DFT (LDA) gives CoSn4 [Ccce, #68] (remark: doubtful: it includes the strain energy of another functional's geometry) a ΔEf of -0.13 eV/atom.
DFT-r2SCAN gives Ga2Ge2O7(010) [C2/m, #12] (4.3 Å thick layer) an E_vac − E_VBM of 6.90 eV.
DFT-r2SCAN gives ordered Hf0.6Zr0.4C(110) [I4/mmm, #139] (9.3 Å thick layer) a mean NN distance of 2.281 Å, a slab thickness d between the centres of the outermost atoms of 7.000 Å and a min. internuclear distance of 2.223 Å.
DFT-HSE06 predicts that ordered AlP0.5Sb0.5(11-20) [R3m, #160] (4.1 Å thick layer) has an E_vac − E_CBM of 3.54 eV.
DFT-r2SCAN predicts that gallium incorporated on the mercury sublattice (GaHg) in B2 CaHg (1 of 16 replaced) has a DOS within ~0.4 eV of EF of 0.552 states/eV per atom.
r2SCAN+SOC gives bismuth incorporated on the platinum sublattice (BiPt) in B20 PtAl [P213, #198] (1 of 16 replaced) a DOS within ~0.4 eV of EF of 0.233 states/eV per atom.
MACE-MPA-0 (machine-learned potential) gives neutral interstitial silicon (Si_{i}) in Zr5TaSi4 [P4/m, #83] (supercell size: 30 atoms, reference: pure elements) an energy of formation of 0.89 eV.
DFT-HSE06 predicts that chlorine incorporated on the bromine sublattice (ClBr) (next to 3 Na and 3 Sn) in a sheet of NaSnBr3 (1 of 12 replaced) has a calculated widest DOS gap near the Fermi level EF of 3.124 eV and a calculated energy separation between the highest filled and lowest empty states of 3.124 eV.
DFT-r2SCAN gives epsilon-InSe a calculated widest DOS gap near the Fermi level EF of 0.817 eV and a calculated energy separation between the highest filled and lowest empty states of 0.817 eV. As measured, it has a band gap of 1.31 eV (4 K, near-band-edge photoluminescence peak).
SevenNet-l3i5+D3(BJ) (machine-learned potential) predicts that titanium incorporated on the indium sublattice (TiIn) (next to 3 As and 1 Sb) in InAl2As2Sb [Pm, #6] (1 of 4 replaced) has an energy of substitution of -0.29 eV.
DFT (LDA) predicts that MoCu5 [R32, #155] has a DOS within ~0.4 eV of EF of 0.780 states/eV per atom, a degree of spin polarisation around EF of 4.50 % and a largest on-site spin moment of 0.545 Bohr magnetons.
DFT-HSE06 gives tantalum incorporated on the zirconium sublattice (TaZr) in HfZr2TiSi8 [Amm2, #38] (1 of 8 replaced) an energy of substitution of 1.25 eV.